La4AsPI4 in C2/m, on the lattice of La4AsPBr4
functional: r2SCAN+D3(BJ)
calculated band gap: 0.00 eV

MoNbNi in Ima2
functional: r2SCAN
calculated band gap: 0.00 eV

SrSnO3 in Pm-3m, under 10 GPa pressure
functional: PBEsol
calculated band gap: 2.11 eV
experimental value: SrSnO3 (Pnma) at ambient pressure: band gap 3.9 eV (powder, 295 K, UV-Vis-NIR reflectance)

MgCd3S3Se in P3m1
functional: LDA
calculated band gap: 0.95 eV

CaIrCoSi2 in I-4m2
functional: HSE06
calculated band gap: 0.00 eV

SrGeSO6 in P312
functional: evGW0@r2SCAN
calculated band gap: 6.79 eV

MgInGaO4 in R3m, biaxially strained by -1% in the (0001) plane
functional: PBEsol
calculated band gap: 2.16 eV

lonsdaleite Si, biaxially strained by -1.5% in the (0001) plane
functional: CAM-B3LYP
calculated band gap: 3.78 eV
experimental value: unstrained Si (4-layer polytype, P63/mmc): band gap 1.2 eV (optical transmission)

cinnabar (HgS) in P3221
functional: HSE06+D3(BJ)
calculated band gap: 2.27 eV
experimental value: band gap 2.0 eV

WSSe in P-6m2, shear strain of +1.2% between the [1-100] and [0001] directions
functional: r2SCAN-L
calculated band gap: 0.92 eV
experimental value: WSSe (P3m1): optical gap 1.9 eV (film, 1 layer, 0 K, photoluminescence)

NiCo2Ge2 in P3m1
functional: HSE03
calculated band gap: 0.00 eV

PoGa2Te4 in I4/m
functional: HSE06
calculated band gap: 1.74 eV

ZnSiN2 in R-3m, +1% [0001] uniaxial strain
functional: HSE06
calculated band gap: 3.69 eV

Ru2SiGe3 in P3m1, in the Sn2SiGe3 lattice
functional: HSE06
calculated band gap: 0.00 eV

CsRbSn2O3 in R-3m
functional: GW (G₀W₀@HSE06)
calculated band gap: 2.46 eV

SiO2 in C2221
functional: HSE06
calculated band gap: 7.51 eV
experimental value: SiO2 (hexagonal, P3121): band gap 8.9 eV (direct)

KRb2P in Fm-3m
functional: PBEsol
calculated band gap: 0.47 eV

KNaTl2Cl4 in P2/m, on the lattice of KNaTl2Br4
functional: rSCAN
calculated band gap: 3.80 eV

CaMg2NBi in P4/mmm, in the CaMg2NSb lattice
functional: r2SCAN
remark: doubtful: the gap is so narrow that the bands may be crossed or inverted
calculated band gap: 0.04 eV

BaCaAu2Bi2 in P-3m1, in the BaCaAu2Sb2 lattice
functional: HSE06
calculated band gap: 0.00 eV

SiTe2 in Ibam
functional: HSE06+D3
calculated band gap: 1.14 eV

Ba4Y3LuO10 in Cm, biaxially strained by -2% in the (010) plane
functional: HSE06
calculated band gap: 4.04 eV

SnWS4 in P2/m
functional: HSE06
calculated band gap: 0.00 eV

RuPt2Al4 in R-3m, -2% [0001] uniaxial strain
functional: r2SCAN+SOC
calculated band gap: 0.00 eV

YScAlN3 in P3m1, -0.8% [1-100] uniaxial strain
functional: r2SCAN
calculated band gap: 0.72 eV

InAl4As2Sb3 in Cm, +2% [010] uniaxial strain, lateral dimensions fixed
functional: HSE06
calculated band gap: 1.49 eV

Rb4KH5 in R-3m, biaxially strained by -1% in the (0001) plane
functional: r2SCAN
calculated band gap: 3.35 eV

HgNi in Pm-3m, biaxially strained by -2.25% in the (001) plane
functional: HISS
calculated band gap: 0.00 eV

Ca6Mg2CuAg3 in I4mm
functional: BEEF-vdW
calculated band gap: 0.00 eV

Ta2Ti2MoP5 in P-6m2
functional: SCAN
calculated band gap: 0.00 eV

KLaTi2O6 in Imm2
functional: r2SCAN+D3(BJ)
calculated band gap: 2.39 eV

AgAlS2 in P3m1, biaxially strained by -1.5% in the (0001) plane
functional: HISS
calculated band gap: 3.32 eV
experimental value: unstrained AgAlS2 (I-42d): band gap 3.13 eV (single crystal, room-temperature gap)